First-principles data

When AlInN2 (No. 156) is calculated with PET-OMat-S (machine-learned potential), the cell volume per atom is 13.2 Å3/atom.
We ran DFT (PBE) on LaAl3O6 (P3m1) (remark: doubtful) and found that its mh* (harmonic average over directions) is 5.064 m₀.
When Al2Pt3Co3 (No. 69) is calculated with MACE-MPA-0 (machine-learned potential), the cell volume per atom is 13.5 Å3/atom.
We ran RPBE on ZrHfN2 (No. 123) and found that its ΔEf is -1.53 eV atom⁻¹.
We ran MACE-MPA-0 (machine-learned potential) on wurtzite InSb (No. 186) (under biaxial strain of +1% in the (11-20) plane, other dimensions fixed) and found that its lowest zone-center optical phonon frequency (negative if imaginary) is 36.96 cm^-1.
When GaInP2 (No. 8) (P = 1.5 GPa) is calculated with PBE+D3, the effective mass of electrons is 0.09 m₀. When GaInP2 (alloy, F-43m) is measured, the electron mass is 0.092 m_e (film, optically detected cyclotron resonance).
We ran AM05 on Zn2RbBO3F2 (No. 155) and found that its effective mass of electrons is 0.54 m₀.
When Cd4SeTe3 (No. 25) (under biaxial strain of -4.5% in the (100) plane, other dimensions fixed) is calculated with Stillinger-Weber (force field), the strain energy Es is 45.48 meV/atom and the avg. in-plane stress (+ = tension) is -5.444 GPa.
We ran DFT (r2SCAN) on TlSr (No. 221) (in the unit cell of SrHg) and found that its electronic DOS in a window of about ±0.2 eV centered on the Fermi energy is 0.495 states/eV per atom and its average Fermi velocity is 8.813 10⁵ m/s.
We ran DFT (PBE) on LaYO3 (No. 156) and found that its ΔEf is -3.42 eV atom⁻¹.
We ran DFT (r2SCAN) on WTiGe2 (Pmm2) (-2.25% uniaxial strain along [001]) and found that its unit-cell edge length a is 3.153 Å, its lattice parameter b is 4.103 Å, its lattice parameter c is 4.800 Å, its crystal density is 10.08 g cm⁻³, its average nearest-neighbour interatomic distance is 2.652 Å and its shortest W–X distance (X in the first shell) is 2.643 Å.
We ran DFT (r2SCAN) on GeSi2O6 (No. 5) and found that its cell volume per atom is 12.9 Å3/atom.
We ran vdW-DF-cx on Pd2SiGe (No. 4) ([010] axis strained uniaxially by -2%) and found that its electronic DOS in a window of about ±0.2 eV centered on the Fermi energy is 0.303 states/eV per atom.
When ZrHfSi2Se8 (No. 119) is calculated with DFT (PBEsol), the cell volume per atom is 24.2 Å3/atom.
We ran DFT (PBE) on NiFe5 (No. 187) (in the unit cell of Ru5Ni) and found that its computed Eg is 0.00 eV.
We ran PET-OMat-S (machine-learned potential) on TiVHfN3 (No. 156) and found that its G_VRH is 137.2 GPa, its Young's modulus (Voigt–Reuss–Hill average) is 345.3 GPa, its elastic stiffness constant C11 is 390.4 GPa, its elastic stiffness constant C12 is 133.0 GPa, its elastic stiffness constant C13 is 171.4 GPa and its elastic stiffness constant C33 is 414.3 GPa.
We ran PBEsol+D3(BJ) on GaIn (No. 39) ([001] axis strained uniaxially by +2.4%) and found that its electronic DOS in a window of about ±0.2 eV centered on the Fermi energy is 0.224 states/eV per atom.
We ran DFT (PBE) on YScIn2N4 (Pmmm) (+3% uniaxial strain along [001]) and found that its lowest zone-center optical phonon frequency (negative if imaginary) is 83.56 cm^-1.
When cubic PbCsCl3 (+0.8% biaxial strain parallel to (001)) is calculated with SevenNet-0 (machine-learned potential), the strain energy Es is 0.811 meV/atom and the avg. in-plane stress (+ = tension) is 0.428 GPa.
We ran EAM (force field) on NiCoPd2 (No. 156) and found that its cell volume per atom is 13.2 Å3/atom.
We ran rev-vdW-DF2 on TiW3S7Se (No. 156) and found that its crystal density is 6.758 g cm⁻³, its average nearest-neighbour interatomic distance is 2.430 Å, its unit-cell edge length a is 3.219 Å, its lattice parameter c is 24.72 Å and its mean bond length between the Ti site and its 6 nearest neighbours is 2.409 Å.
When NiPdPt2Si4 (No. 6) (+0.75% biaxial strain parallel to (001)) is calculated with DFT (PBEsol), the distance from Pd to its farthest first-shell neighbor is 2.861 Å and the strain perpendicular to the (001) plane is -0.752 %.
We ran DFT (PBE) on a freestanding sheet of GeSe and found that its average in-plane Young's modulus Y2D is 32.49 N/m.
When MoW2Si6 (No. 21) (under biaxial strain of +2.4% in the (001) plane, other dimensions fixed) is calculated with DFT (PBE), the average nearest-neighbour interatomic distance is 2.589 Å, the shortest W–X distance (X in the first shell) is 2.606 Å and the distance from W to its farthest first-shell neighbor is 2.748 Å.
We ran DFT (PBE) on GaAl2BN4 (Cm) (remark: doubtful) and found that its mh* (harmonic average over directions) is 1.030 m₀.
We ran DFT (PBE) on RbBSe3 (No. 14) and found that its effective mass of electrons is 0.83 m₀.
We ran DFT (PBE) on a freestanding sheet of ZrPtSSe3 (under an in-plane biaxial strain of +0.75%) and found that its computed minimum direct band gap is 0.991 eV.
When AlBNAs (No. 156) is calculated with DFT (LDA) (remark: without LO-TO splitting), the top zone-centre optical mode is 876 cm^-1.
When zinc-blende VN is calculated with DFT (r2SCAN) (remark: not the ground state), the electronic DOS in a window of about ±0.2 eV centered on the Fermi energy is 1.111 states/eV per atom, the average Fermi velocity is 2.106 10⁵ m/s, the spin polarization around the Fermi energy is 70.33 % and the highest spin magnetic moment among all atomic sites is 1.269 Bohr magnetons.
When Ti2CaSrO6 (No. 65) (+1% biaxial strain parallel to (001)) is calculated with DFT (r2SCAN), the unit-cell edge length a is 7.737 Å, the lattice parameter b is 7.825 Å, the lattice parameter c is 3.883 Å, the crystal density is 4.513 g cm⁻³, the average nearest-neighbour interatomic distance is 2.075 Å and the shortest O–X distance (X in the first shell) is 1.941 Å.
When SnSi2O6 (No. 5) is calculated with rigid-ion Morse (force field), the cell volume per atom is 14.8 Å3/atom.
We ran optB88-vdW on GeSSe (P3m1) and found that its G_VRH is 17.25 GPa, its Young's modulus (Voigt–Reuss–Hill average) is 44.40 GPa, its elastic stiffness constant C11 is 103.2 GPa, its elastic stiffness constant C12 is 40.86 GPa, its elastic stiffness constant C13 is 16.94 GPa and its elastic stiffness constant C33 is 28.93 GPa.